BEEF-vdW predicts that RhAl<sub>2</sub> in No. 139 has a theoretical E<sub>g</sub> of 0.00 eV.
DD-RSH-CAM predicts that BaMgAsH in No. 156 has a theoretical E<sub>g</sub> of 2.51 eV.
r²SCAN+D3(BJ) gives a sheet of WMoS2Se2 in Pmc21 (1 layer) a theoretical E<sub>g</sub> of 1.72 eV. Experimentally, WMoS2Se2 (alloy, P63/mmc) has an optical gap of 1.74 eV (nanostructure, UV-Vis absorbance).
DFT-LDA gives the (110) m-HfO<sub>2</sub> surface (3.6 Å thin film) a theoretical E<sub>g</sub> of 3.88 eV. Experiment gives bulk HfO2 (monoclinic, P21/c) a band gap of 6.0 eV (approximate).
BEEF-vdW predicts that a (100)-cut slab of SrPt<sub>2</sub>ZnGe (roughly 9 angstroms thick, using the ordered phase's crystallographic axes, outermost platinum atoms replaced by nickel) has a theoretical E<sub>g</sub> of 0.00 eV.
HSE12s predicts that the (100) surface of Ba2MgAs2 in Cmc21 (4.5 Å film) has a theoretical E<sub>g</sub> of 1.36 eV.
vdW-DF3-opt2 predicts that InAl<sub>3</sub>As<sub>4</sub> in No. 25 has a theoretical E<sub>g</sub> of 1.01 eV.
GGA-PBEsol gives the (100) GdVO<sub>3</sub> surface in No. 62 (11.2 Å thin film) (remark: not the ground state) a theoretical E<sub>g</sub> of 0.00 eV.
vdW-DF2 predicts that the (10-10) surface of TiIrP in P-62m (16.1 Å film) has a theoretical E<sub>g</sub> of 0.00 eV.
HSE12s gives the (110) MoNiCu<sub>2</sub> surface in No. 99 (3.7 Å thin film) a theoretical E<sub>g</sub> of 0.00 eV.
HSE12 gives the (11-20) LiNbO3-type LiReO<sub>3</sub> surface (5.1 Å thin film) (remark: doubtful) a theoretical E<sub>g</sub> of 0.28 eV.
HSE predicts that the (100) tetragonal KBH<sub>4</sub> surface (4.6 Å thin film) has a theoretical E<sub>g</sub> of 6.60 eV.